DFT results

Mn2Fe2Ni3 [Imm2] by MEAM (force field) => volume 11.6 Å³ per atom
Sn2Zn2SeTe3 [P3m1] by r2SCAN+rVV10 => volume 35.1 Å³ per atom
Cd3HgSSe3 [Pm] by LDA => volume 27.1 Å³ per atom
MgGe3S2Se2 [R-3m] by SevenNet-l3i5 (machine-learned potential) => volume 21.1 Å³ per atom
TaNb2Cr2N5 [Imm2], under 10 GPa by PBEsol => volume 9.5 Å³ per atom
ZrRuSi [Pnma], uniaxial strain ∥ [001]: -2.4% by r²SCAN => volume 16.1 Å³ per atom; vs lab value: unstrained ZrRuSi (P-62m): volume = 15.78 Å³/atom (diffraction)
NaSrPbNbO6 [F-43m] by HSE06 => volume 13.5 Å³ per atom
Y2IrCo3 [R-3m] by PET-OMat-S (machine-learned potential) => volume 15.9 Å³ per atom
Sr4N2FBr [R-3m] by PET-MAD-S 1.6 (machine-learned potential) => volume 21.8 Å³ per atom
Ag2Sb2SeS5 [Cm] by SevenNet-0 (machine-learned potential) => volume 26.2 Å³ per atom
CaPdO3 [P63mc] by r2SCAN+rVV10 => volume 13.1 Å³ per atom
Ti3Ru3C4 [P3m1] by HSE06 => volume 12.2 Å³ per atom
Rb2K2ZnP2 [R-3m], uniaxial strain ∥ [1-100]: +1.2% by r²SCAN => volume 36.5 Å³ per atom
MgRuCuZn [Pmmm], (001) plane strained biaxially by +3.6% by PBEsol => volume 14.1 Å³ per atom
LaAlP2O6 [R-3m], under 5 GPa by HSE06 => volume 11.1 Å³ per atom
Y4InGaN2 [P-6m2] by PBEsol => volume 19.9 Å³ per atom